First-principles data

r²SCAN+rVV10 gives IrO2 (space group P42/mnm) a volume of 11 Å³ per atom. Measurements on it find a volume of 10.68 Å³/atom (diffraction).
rev-vdW-DF2 gives S3O4Cl4 (space group #1) a volume of 24 Å³ per atom.
PBE predicts that KUO2(AsO4) (space group #67) has a volume of 20 Å³ per atom.
r2SCAN predicts that sodium thulium oxide (NaTmO2) (space group #15) has a volume of 13 Å³ per atom.
r²SCAN+rVV10 gives sodium lanthanum gadolinium telluride (Na2LaGdTe4) (space group #166) a volume of 33 Å³ per atom.
PBE predicts that cerium osmium silicide (CeOsSi2) (space group #63) has a volume of 19 Å³ per atom.
r²SCAN+rVV10 gives Ba3AsI3 (space group #214) a volume of 46 Å³ per atom.
r2SCAN predicts that tungsten ruthenium boride (W2RuB) (space group #63) has a volume of 13 Å³ per atom.